Calculated properties

| compound | symmetry | experiment | method | formation energy [eV per atom] |
|---|---|---|---|---|
| rhombohedral BaYB2O6 | R-3 | - | rMS-RPBEl | -2.63 |
| tetragonal B2CTe | I-42d | - | LDA | 0.46 |
| CdLaYAl | F-43m | - | rev-vdW-DF2 | -0.38 |
| SrNiSeO6 | P312 | - | PBEsol | -1.41 |
| orthorhombic Ca6Ni3Pd2Rh | Immm | - | LDA | -0.21 |
| NaCl-type sodium bromide | - | formation enthalpy -361 kJ/mol (compiled standard enthalpy) | rev-vdW-DF2 | -1.77 |
| tetragonal WPt8 | I4/mmm | - | PET-OMat-S (machine-learned potential) | -0.22 |
| orthorhombic VWP2 | Imm2 | - | r²SCAN | -0.68 |